DFT results

At the MACE-MPA-0 (machine-learned potential) level, Mg$_{2}$ZnCd$_{3}$Se$_{4}$Te$_{2}$ in Cm shows a bulk modulus K of 41 GPa.

At the DFT-HSE06 level, V$_{5}$MoFe$_{2}$ in I4/mmm shows a bulk modulus K of 243 GPa.

At the PET-OMAD-S+D3(BJ) (machine-learned potential) level, Zn$_{5}$In$_{2}$Te$_{4}$Se$_{4}$ in C2 shows a bulk modulus K of 47 GPa.

At the MACE-MPA-0 (machine-learned potential) level, CuHg$_{2}$AlSe$_{4}$ in I$\bar{4}$ shows a bulk modulus K of 49 GPa.

According to SevenNet-l3i5 (machine-learned potential), Ni2In3Sn in Pn-3m has a bulk modulus K of 78 GPa.

According to SevenNet-l3i5 (machine-learned potential), MgTiIrPt in I$\bar{4}$m2 has a bulk modulus K of 189 GPa.

According to r2SCAN+D3(BJ), Al4SeS3Cl4 in P3m1 has a bulk modulus K of 28 GPa.

At the DFT-PBEsol level, Fe$_{6}$Ga$_{2}$B in P$\bar{6}$2m shows a bulk modulus K of 163 GPa.

At the MACE-MPA-0 (machine-learned potential) level, Rb$_{4}$KI$_{5}$ in I4/mmm shows a bulk modulus K of 9 GPa.

According to optPBE-vdW, Be$_{3}$ZnTe$_{3}$S in R3m has a bulk modulus K of 58 GPa.

According to PET-OMAD-S (machine-learned potential), YRhAl$_{4}$Ge$_{2}$ in R$\bar{3}$m has a bulk modulus K of 89 GPa.

At the EAM (force field) level, ZrAg$_{5}$ in C2/m shows a bulk modulus K of 95 GPa.

According to DFT-PBEsol, Ba$_{3}$MoO$_{6}$ in R$\bar{3}$ has a bulk modulus K of 88 GPa.

At the DFT-PBEsol level, BaCa$_{2}$Au$_{2}$ in I4/mmm shows a bulk modulus K of 38 GPa.

At the PET-OMat-S (machine-learned potential) level, Hf3TaSb4 in R3 shows a bulk modulus K of 114 GPa.

At the DFT-PBEsol level, NaCl-type SnTe shows a bulk modulus K of 47 GPa. In the lab, it shows a bulk modulus of 37.8 GPa (isotropic average of measured elastic constants).